Computed values

At the MACE-MPA-0+D3(BJ) (machine-learned potential) level, ordered GaSe0.75S0.25 (space group P6_3mc) shows an elastic constant C44 of 11.90 GPa and a Poisson's ratio (Hill average) of 0.253. When unstrained NaZn4As3 (R-3m) is measured, the volume is 20.61 Å³/atom (200 K, diffraction). According to PET-OMat-S (machine-learned potential), NaZn4As3 (space group R-3m) (uniaxial [11-20] strain of +1.6%) has a volume of 21.3 Å³/atom. At the hybrid DFT (HSE06) level, Zr3TaMo8 (space group R3m) shows a volume of 17.7 Å³/atom. At the DFT (PBEsol) level, wurtzite AlSb shows a lowest optical phonon at the zone centre (negative if imaginary) of 44.18 cm⁻¹. According to DFT (r2SCAN), VCo5Al2 (space group R-3m) (remark: doubtful) has a net magnetic moment of 0.86 μB/atom. According to DFT-LDA, NpPt (space group Cmcm) has a net magnetic moment of 1.89 μB/atom. According to r²SCAN+rVV10, Ir3GaC (space group Pm-3m) has a formation energy of 0.36 eV/atom. According to r²SCAN+SOC, Sc2W2BC2 (space group P1) (remark: doubtful: it includes the strain energy of another functional's geometry) has a formation energy of -0.43 eV/atom. At the DFT (PBEsol) level, Al5N2PAs2 (space group R3m) shows a density of states within about 0.2 eV of the Fermi level of 0.092 states/eV per atom. At the BLYP level, BaLaFeTaO6 (space group Cm) shows a net magnetic moment of 0.40 μB/atom. At the DFT (PBEsol) level, Ta4WMo3 (space group Fmmm) shows a volume of 16.3 Å³/atom. At the optB86b-vdW level, Pd3In (space group Fm-3m) shows a volume of 16.1 Å³/atom. According to MS2, ordered Hf0.5Zr0.5SiO4 (space group Pm) (lattice parameters set to HfZrTi2O8 values) has a hole mass (harmonic mean over directions) of 1.860 m_e. At the hybrid DFT (HSE06) level, Mg2Ru3O8 (space group C2/m) shows a net magnetic moment of 0.31 μB/atom. At the HSE03 level, NbAgGe2 (space group P4/nmm) shows a lowest optical phonon at the zone centre (negative if imaginary) of 48.10 cm⁻¹. According to BLYP, Ir4CuNi3 (space group Fmm2) has a density of states within about 0.4 eV of the Fermi level of 1.306 states/eV per atom.